{"formula": "orthorhombic Cd₂MgS₅Sn₂", "sg": "Imm2", "case": "-0.8% isotropic strain within the (010) plane", "xc": "DFT (PBEsol)", "longest S bond length in the first coordination shell [Å]": 2.854, "ε_⊥ (normal to the (010) plane) [%]": 0.472}
{"formula": "Ga₄S₂SeTe", "case": "two-dimensional structure", "xc": "DFT (PBEsol)", "calculated minimum direct band gap [eV]": 1.363}
{"formula": "tetragonal B₂Ga₃N₅", "sg": "I4̄m2", "xc": "PET-OMat-S (machine-learned potential)", "Voigt–Reuss–Hill shear modulus [GPa]": 140.3, "modulus of elasticity (Hill average) [GPa]": 348.4, "elastic stiffness coefficient c11 [GPa]": 433.1, "elastic stiffness coefficient c12 [GPa]": 64.98, "elastic stiffness coefficient c13 [GPa]": 156.0, "elastic stiffness coefficient c33 [GPa]": 414.9}
{"formula": "TiCrAlC", "sg": "P63mc", "xc": "r2SCAN meta-GGA", "density of states within about 0.2 eV of the Fermi energy [states/eV per atom]": 0.569}
{"formula": "orthorhombic Ba₂O₆TiZr", "sg": "Amm2", "case": "-3% isotropic strain within the (001) plane", "xc": "PET-OMat-S (machine-learned potential)", "ΔE vs. the undeformed cell [meV atom⁻¹]": 24.94, "mean biaxial stress (tension positive) [GPa]": -9.577}
{"formula": "trigonal titania (TiO₂)", "sg": "P3₁21", "case": "+0.8% axial strain in the [11̄00] direction", "xc": "Buckingham (force field)", "ΔE vs. the undeformed cell [meV atom⁻¹]": 0.122, "σ (uniaxial, tension positive) [GPa]": 0.240}
{"formula": "orthorhombic GeSi₇", "sg": "Amm2", "xc": "GFN1-xTB (tight binding)", "Voigt–Reuss–Hill shear modulus [GPa]": 45.00, "modulus of elasticity (Hill average) [GPa]": 114.2, "Poisson's ratio (Voigt–Reuss–Hill average)": 0.269, "H_V (empirical estimate) [GPa]": 6.795, "polycrystalline P-wave velocity [km s⁻¹]": 7.536}
{"formula": "trigonal Co₈MnNi", "sg": "P3m1", "xc": "DFT (PBEsol)", "remark": "doubtful", "mass density [g/cc]": 9.479, "average nearest-neighbor distance [Å]": 2.418, "cell length a [Å]": 2.450, "c-axis lattice parameter [Å]": 19.72, "average distance from the Mn site to its 12 nearest neighbors [Å]": 2.421}
{"formula": "scheelite-type CaMoO4", "sg": "I41/a", "case": "-1% biaxial strain in the (001) plane", "xc": "PET-MAD-S 1.6 (machine-learned potential)", "atomic volume [Å³ per atom]": 13, "lab value": "unstrained CaMoO4 (I41/a): volume = 12.98 Å³/atom (diffraction)"}
{"formula": "ScYN2", "sg": "P3m1", "xc": "HSEsol", "calculated minimum direct band gap [eV]": 2.806}
{"formula": "hexagonal CNa₂SSr₂", "sg": "P6̄", "case": "+1.5% axial strain in the [0001] direction", "xc": "SevenNet-l3i5+D3(BJ) (machine-learned potential)", "ΔE vs. the undeformed cell [meV atom⁻¹]": 0.794, "σ (uniaxial, tension positive) [GPa]": 0.783}
{"formula": "cubic C₃GeSi₄", "sg": "P4̄3m", "xc": "DFT (PBE)", "calculated VBM–CBM gap [eV]": 0.0}